Computed values

Crystal	Space group	Theory	Remark	Result	observed
YZnAsO(102) surface	P4/nmm	r²SCAN+rVV10	-	surface energy σ 0.9 J/m^2	-
Ti3Nb2C4	C2/m	r2SCAN	-	density 5.98 g/cm3; energy relative to competing phases 4 meV/atom; atomization energy per atom 7.24 eV atom⁻¹; N(EF) 0.31 per eV per atom	-
ZrRh6Ge3P	P-6m2	the RPA on formation and cohesion (on r²SCAN's orbitals)	from hcp Zr	ACFDT-RPA formation energy -0.70 eV atom⁻¹	-
calcium metasilicate-walstromite	-	HSE06	-	calculated band gap 6.6 eV	-
CaTiF5	C2/c	r²SCAN+U+rVV10	the magnetic order is undecided	maximum local moment m_max 0.69 μB; saturation magnetisation μ_0M_s 0.11 T; E(lowest non-FM order) − E(FM) 0.0 meV per magnetic atom	-
Bi8S3	R-3m	r²SCAN+rVV10	-	shear modulus of elasticity 19 GPa; modulus of elasticity 49 GPa	-
diphosphorus tetrachloride(010) surface	P-1	r²SCAN+rVV10	-	ionization potential (IP) 5.9 eV	-
IrGa3	P42/mnm	r2SCAN	-	calculated minimum vertical gap between the valence and conduction bands 0.19 eV; calculated SOC-corrected band gap 0.00 eV	-
CrZrN2	Pnma	PBEsol+DMFT at 600 K, paramagnetic	-	DMFT instantaneous local magnetic moment 2.515 μB; local magnetic moment at long times in dynamical mean-field theory 1.81 μB; charge gap of the paramagnetic DMFT solution 0.0 eV	-
TbPO4	P21/c	r2SCAN	-	formation enthalpy -3.3 eV atom⁻¹	TbPO4 (I41/amd): formation enthalpy = -1969 kJ/mol (powder, 298.15 K, oxide-melt solution calorimetry)
ZnSnAsP	Cc	r²SCAN+rVV10	-	net magnetization 0.0 μB per atom	-
R-niobium pentoxide	-	HSE06	-	volume 14 Å3/atom	volume = 14.64 Å³/atom (diffraction)